Simulation summary

[r²SCAN+D3(BJ)] Cs2La2SSe3 in P3m1: V/N = 34.8 Å^3/atom
[OFR2] SrAg5 in F-43m: V/N = 20.2 Å^3/atom; vs experimental value: SrAg5 (P6/mmm): volume = 21.29 Å³/atom (diffraction)
[r²SCAN+SOC] Ag₄AuSn in C2: V/N = 18.2 Å^3/atom
[GFN1-xTB (tight binding)] GeSi₅ in P3m1, -0.75% biaxial strain in the (0001) plane: V/N = 22.1 Å^3/atom
[r2SCAN meta-GGA] infinite-layer barium cuprate: V/N = 15.1 Å^3/atom
[r2SCAN meta-GGA] AuBa₂Pt in Amm2, at 6 GPa: V/N = 28.1 Å^3/atom
[r2SCAN meta-GGA] C₄Hf₂SiTi in P3m1, at 2 GPa: V/N = 13.7 Å^3/atom
[vdW-DF-cx] NbNiTi₂ in P4/mmm: V/N = 15.0 Å^3/atom
[DFT (PBEsol)] Al₄RuSc₅ in P4/mmm: V/N = 18.1 Å^3/atom
[r²SCAN+rVV10] InNb₂Ru₃ in P4/mmm: V/N = 15.9 Å^3/atom
[r²SCAN+D3(BJ)-ATM] Cu₂O₄ScY in P-3m1: V/N = 13.9 Å^3/atom
[DFT (PBEsol)] NiRu₂W in P4/mmm, +2% uniaxial strain along [001]: V/N = 13.2 Å^3/atom